Q: What does PET-MAD-S 1.6 (machine-learned potential) give for ordered Cd0.25Zn0.75S (Amm2) (-1.6% isotropic strain within the (001) plane)?
A: The ΔE vs. the undeformed cell is 2.615 meV per atom and the half-trace of the in-plane stress tensor (compression negative) is -1.264 GPa.

Task: estimate the r²SCAN result for ordered In0.8Ga0.2P0.6Sb0.4 (R3m) (-0.8% isotropic strain within the (11-20) plane).
Answer: unit-cell edge length a 4.275 Å, c lattice constant 52.68 Å, D_calc 5.134 g/cm3, mean nearest-neighbour (NN) spacing 2.576 Å, shortest Sb–X distance (X in the first shell) 2.635 Å and maximum distance from Sb to its first-shell neighbors 2.805 Å

Q: What does HISS give for Al6P2AsSb3 (P3m1) (+1.5% isotropic strain within the (11-20) plane)?
A: The computed Eg^dir is 1.173 eV, the ΔE vs. the undeformed cell is 5.311 meV per atom and the half-trace of the in-plane stress tensor (compression negative) is 2.249 GPa.

Q: What does PBEsol give for ordered AlP0.25As0.75 (P-4m2)?
A: The elastic stiffness c13 is 57.33 GPa, the elastic stiffness c33 is 112.1 GPa, the elastic stiffness c44 is 53.05 GPa, the VRH Poisson's ratio is 0.271, the empirical-model Hv is 6.178 GPa and the speed of sound (longitudinal, polycrystalline) is 6.203 km s⁻¹.

Q: What does r²SCAN give for TiRu2AgAl2 (Cmmm)?
A: The DOS near EF (about ±0.2 eV) is 0.529 states/eV per atom.

Q: What does MS-PBEl give for ZrWS2Te2 (P3m1) (pressure: 6 GPa)?
A: The DOS near EF (about ±0.2 eV) is 0.420 states/eV per atom.

Q: What does r²SCAN give for GaZn2SbSO5 (P1)?
A: The lowest ω_opt(Γ) (< 0 if imaginary) is 72.44 1/cm.

Task: estimate the r²SCAN result for SnC (P42/mnm) (-0.5% uniaxial strain along [001]).
Answer: ΔE vs. the undeformed cell 0.336 meV per atom and stress along the uniaxial loading direction (positive for tension) -1.282 GPa

Task: estimate the r²SCAN result for Al2NP (P-4m2).
Answer: electron band mass 0.34 mₑ

Task: estimate the r²SCAN result for SrAg3AlGa (P63/mmc).
Answer: highest Gamma-point phonon wavenumber of the calculated cell 267.9 1/cm and formation energy referenced to the P6/mmm phases of SrAg3Ga2 and SrAg3Al2 4.908 meV per atom

Q: What does N12 give for RbCsZnO2 (I4mm) (remark: without LO-TO splitting)?
A: The highest Γ-point phonon frequency is 748 1/cm.

Task: estimate the BEEF-vdW result for Ga3Al2Bi3Sb2 (C2) (remark: without LO-TO splitting).
Answer: highest Γ-point phonon frequency 278 1/cm

Q: What does mBEEF give for GaAl2P2As (I-4m2) (+3% isotropic strain within the (001) plane)?
A: The computed bandgap is 1.74 eV.

Q: What does WC give for Ti3Mg2 (R-3m)?
A: The DOS near EF (about ±0.2 eV) is 1.293 states/eV per atom, the spin polarization ratio near the Fermi energy is 0.44 % and the highest spin magnetic moment among all atomic sites is 0.743 μB.

Q: What does rMS-RPBEl give for 1T-NiTe2 (P-3m1)?
A: The V/N is 22.1 Å³/atom.
In the lab, NiTe2 (P-3m1) shows a volume of 22.94 Å³/atom (diffraction).

Task: estimate the Stillinger-Weber (force field) result for Cd3STe2 (Imm2) (remark: without LO-TO splitting).
Answer: highest Γ-point phonon frequency 350 1/cm